How well do first-principles methods describe FeGa2S4 (P-3m1)?

### Curie-Weiss temperature
| source | value | notes |
|---|---|---|
| r2SCAN+rVV10 | 17 K | calculated |
| expt. | -160 K | from the magnetic susceptibility |

### Lattice constant a
| source | value | notes |
|---|---|---|
| rev-vdW-DF2 | 3.624 Å | calculated |
| rVV10 | 3.624 Å | calculated |
| expt. | 3.654 Å | diffraction |

### Lattice constant c
| source | value | notes |
|---|---|---|
| rVV10 | 11.9 Å | calculated |
| rev-vdW-DF2 | 12.22 Å | calculated |
| expt. | 12.056 Å | diffraction |